Compound	Symmetry	Case	Method	Volume per atom [Å3/atom]	measured
tetragonal sodium zinc arsenate	I$\bar{4}$	+1% [100] uniaxial strain	PBEsol	14	-
monoclinic ordered RbNa$_{0.5}$Li$_{0.5}$ZnO$_2$	Cm	-	MACE-MPA-0 (machine-learned potential)	16	-
tetragonal cadmium tin nitride	I$\bar{4}$2d	-	PET-MAD-S 1.6 (machine-learned potential)	16	-
scheelite-type zirconium germanate	-	biaxially strained by +3% in the (001) plane	CHGNet 0.3.0 (machine-learned potential)	11	unstrained ZrGeO4 (I41/a): volume 10.41 Å³/atom (diffraction)
Mg2Zn3STe4	R3m	-	r2SCAN+SOC	29	-
triclinic Al1 Fe8 Ga2 Zn1	P$\bar{1}$	-	MACE-MPA-0 (machine-learned potential)	13	-
rhombohedral cobalt monosilicide	R$\bar{3}$m	-	vdW-DF-cx	12	-
monoclinic Br2 I1 O1 Ta1	C2/m	-	r2SCAN+D3(BJ)	28	-
trigonal ordered Sn$_{0.5}$Ge$_{0.25}$Si$_{0.25}$	P3m1	-	mBEEF	28	-
rhombohedral F6 Hg1 Sn1	R$\bar{3}$	-	r²SCAN	15	-
hexagonal P1 Pd1 Sr1	P$\bar{6}$m2	-	PBEsol	21	-
Ti2VPt	P4/mmm	-	OFR2	15	-
Cu2SiO4	I-42d	+0.8% biaxial strain in the (001) plane	HSE03	11	-
monoclinic Ag2 As1 Bi1 O6	C2	-	PBEsol	14	-
AlTe	Fm-3m	-	PBEsol	24	-
tetragonal ordered In$_{0.5}$Ga$_{0.125}$Al$_{0.375}$As	P$\bar{4}$m2	-	BLYP	28	-